PBEsol run on Fe2Ge4La3 [C2/m], +3.6% [100]/[010] shear strain finished: density of states within about 0.2 eV of the Fermi level = 0.859 states/eV per atom, spin polarisation near the Fermi level = -11.55 %, largest spin moment on one atom = 0.356 μB, energy relative to the unstrained cell = 5.619 meV/atom, shear stress = 2.393 GPa
PBEsol+DMFT run on Au9Cu2Mn [P4/mmm] finished: largest lasting moment of a d shell in the paramagnet = 3.992 μB, largest instantaneous moment of a d shell = 4.063 μB
PBEsol run on K2P2Rb2Zn [R-3m], +2.4% strain applied along the [1-100] axis finished: volume = 35.6 Å³ per atom
r2SCAN run on BiCu2LaO2Te2 [Cmm2] finished: lattice constant a = 5.801 Å, lattice constant b = 17.44 Å, lattice constant c = 9.511 Å, density = 7.894 g/cm³, mean distance to the nearest neighbour = 2.490 Å
MACE-MPA-0 (machine-learned potential) run on Al4PtRu2 [R-3m] finished: shear modulus (Hill average) = 81.66 GPa, Young's modulus (Hill average) = 212.8 GPa, elastic constant C11 = 304.2 GPa, elastic constant C12 = 121.2 GPa, elastic constant C13 = 122.9 GPa, elastic constant C33 = 279.6 GPa
PBEsol run on Ge2N4Si [I-42d], -2% strain applied along the [001] axis finished: median energy of the optical transitions = 8.471 eV, energy relative to the unstrained cell = 2.568 meV/atom, uniaxial stress, positive in tension = -3.714 GPa
r2SCAN+rVV10 run on C2H4N2NiSe4 [P21/c] finished: mean electron effective mass = 2.34 electron masses
PBEsol+DMFT run on HfSSe7Ti3 [Cm], fixed Sn3HfSSe7 cell (remark: doubtful: the cells may differ in a second way, such as a distortion that only some of them made, so their differences needn't come from the stated change) finished: computed band gap = 0.35 eV
HSE06+D3 run on Se2Sn [P21/c] finished: mean distance from the Se site to its 2 nearest neighbours = 2.540 Å
PBEsol run on AgCo8Ni [P3m1], +1% equibiaxial strain in (11-20) finished: strain normal to the (11-20) plane = -0.741 %
PBEsol run on ScGaO3 [P63/mmc] finished: volume = 11.6 Å³ per atom
MACE-MPA-0 (machine-learned potential) run on Zr2PdAu3Al2 [P3m1] finished: formation energy = -0.64 eV per atom
PBEsol run on Al5As3Bi3In [P3m1] finished: elastic constant C44 = 23.53 GPa, Poisson's ratio (Hill average) = 0.285, longitudinal speed of sound in a polycrystal = 4.003 km/s, transverse speed of sound in a polycrystal = 2.194 km/s, elastic Debye temperature = 239.4 K
HSE06+D3 run on HfSe6TiZr [Cm] finished: computed smallest direct gap = 0.882 eV
PET-MAD-S 1.6 (machine-learned potential) run on Ag5F4I [I4/m] finished: elastic constant C11 = 80.83 GPa, elastic constant C12 = 66.54 GPa, elastic constant C13 = 27.54 GPa, elastic constant C33 = 79.70 GPa, elastic constant C44 = -8.67 GPa
vdW-DF-C09 run on AuF3 [C2/m], fixed CuF3 cell (remark: doubtful: a missing or small moment may come from starting with too little spin, or none) finished: density of states within about 0.2 eV of the Fermi level = 0.444 states/eV per atom
PET-OMat-S (machine-learned potential) run on Al5AsN2P2 [I-4m2] (remark: without LO-TO splitting) finished: highest zone-center phonon frequency = 548 cm⁻¹
PET-MAD-S 1.6 (machine-learned potential) run on AsBiTe [Pnma] finished: volume = 31.5 Å³ per atom
r2SCAN+rVV10 run on Ge3NiPt2Ti2Zr [P1], ordering with P1 symmetry, 56% of pairs unlike (remark: doubtful: it includes the strain energy of another functional's geometry) finished: formation energy = -0.91 eV per atom
r2SCAN+D3(BJ) run on C2CuF6O6S2 [P-1], -0.5% strain applied along the [010] axis finished: volume = 12.2 Å³ per atom [expt.: unstrained C2CuF6O6S2 (P-1): volume 13.02 Å³/atom (diffraction)]
r2SCAN run on Co3Cu7 [Cm] finished: net magnetic moment = 0.53 μB per atom
r2SCAN+D3(BJ) run on C13H10N4S5 [C2], 0.5 GPa finished: change in volume = -3.764 %
r2SCAN run on YNiIn [P-62m], +3% biaxial strain in the (10-10) plane, other dimensions held (remark: doubtful) finished: energy relative to the unstrained cell = 20.81 meV/atom
HSE06 run on Cu4TeSeS6 [P1] finished: computed smallest direct gap = 1.780 eV, median energy of the optical transitions = 3.967 eV